| Compound | Space group | System | experiment | Theory | Remark | top zone-centre optical mode [cm-1] |
|---|---|---|---|---|---|---|
| cubic Cs3AlF6 | - | under uniaxial strain of -1% in the [111] direction | - | DFT (r2SCAN) | without LO-TO splitting | 566 |
| IrPt2PdSi4 | Pm | - | - | MACE-MPA-0 (machine-learned potential) | without LO-TO splitting | 375 |
| TiCoAgAl | P4mm | -3.6% biaxial strain in the (001) plane, other dimensions held | - | EAM (force field) | doubtful: it relaxed to a cell whose proportions differ from the given one's by over 8%; without LO-TO splitting | 311 |
| ordered MgS0.25Se0.5Te0.25 | P3m1 | - | - | DFT (PBE) | without LO-TO splitting | 350 |
| RbCd4P3 | R-3m | - | - | DFT (PBEsol) | without LO-TO splitting | 270 |
| ZnSiN2 | R3m | +1.5% biaxial strain in the (0001) plane | - | DFT (PBE) | without LO-TO splitting | 969 |
| Pb2SnTi3O9 | P4/mmm | - | - | SevenNet-l3i5 (machine-learned potential) | without LO-TO splitting | 685 |
| RuCu | Pm-3m | - | - | DFT (PBEsol) | without LO-TO splitting | 265 |
| Hf2ZrS6 | P-3m1 | uniaxial ε_[1-100] = +1.5%, ε⊥ = 0 | - | PBE+D3(BJ) | without LO-TO splitting | 341 |
| FeRu | P4/mmm | - | - | DFT (PBEsol) | doubtful; without LO-TO splitting | 165 |
| 2H-MoTe2 | P63/mmc | +4.5% biaxial strain in the (0001) plane, other dimensions held | unstrained MoTe2 (P63/mmc): highest zone-centre phonon = 290 cm⁻¹ (micro-Raman) | rev-vdW-DF2 | without LO-TO splitting | 273 |
| tetragonal WO3 | P4/nmm | ε_biax = +1.6% in the (001) plane | - | PET-MAD-S 1.6 (machine-learned potential) | without LO-TO splitting | 965 |
| cubic BaSnO3 | Pm-3m | under uniaxial strain of -1% in the [111] direction | BaSnO3 (cubic perovskite, Pm-3m): highest zone-centre phonon = 723 cm⁻¹ (single crystal, LO3 mode, flux-grown, far-IR spectroscopy) | vdW-DF2 | without LO-TO splitting | 534 |
| wurtzite InAs | P63mc | - | InAs (P63mc): highest zone-centre phonon = 217.2 cm⁻¹ (nanostructure, 78 K, Raman scattering) | DFT (PBE) | without LO-TO splitting | 201 |
| TaP | P-6m2 | ε_biax = +1.2% in the (0001) plane | unstrained TaP (non-centrosymmetric body-centred tetragonal (NbAs type), I41md): highest zone-centre phonon = 410.9 cm⁻¹ (single crystal, 300 K, polarized micro-Raman) | PET-OMat-S (machine-learned potential) | without LO-TO splitting | 362 |
| half-Heusler LiZnN | - | - | - | CHGNet 0.3.0 (machine-learned potential) | without LO-TO splitting | 357 |
| 4H-SiC | P63mc | +2% uniaxial strain along [11-20], other dimensions held | unstrained SiC (3C (zinc blende), F-43m): highest zone-centre phonon = 797.5 cm⁻¹ (292 K, FTIR reflectance) | Tersoff (force field) | without LO-TO splitting | 959 |
| CsAgMgSe2 | P-4m2 | - | - | DFT (PBEsol) | without LO-TO splitting | 255 |
| B1 ScN | - | - | ScN (Fm-3m): highest zone-centre phonon = 340.7 cm⁻¹ (film, spectroscopic ellipsometry) | DFT (PBEsol) | without LO-TO splitting | 304 |
| Li2ZrWO6 | R3 | - | - | MACE-MPA-0 (machine-learned potential) | without LO-TO splitting | 878 |
| Ga3PSb2 | I-4m2 | on the lattice of In3PSb2 | - | RPBE | without LO-TO splitting | 233 |
| Ga3AsP2O12 | C2 | - | - | DFT (PBEsol) | without LO-TO splitting | 1155 |
| TaMo | Cmmm | +3.6% shear strain between [100] and [010] | - | PET-MAD-S 1.6 (machine-learned potential) | without LO-TO splitting | 186 |
| LaB6 | Pm-3m | - | highest zone-centre phonon = 1262 cm⁻¹ (single crystal, A1g mode, highest of the Raman-active modes, Raman scattering) | DFT (LDA) | without LO-TO splitting | 1291 |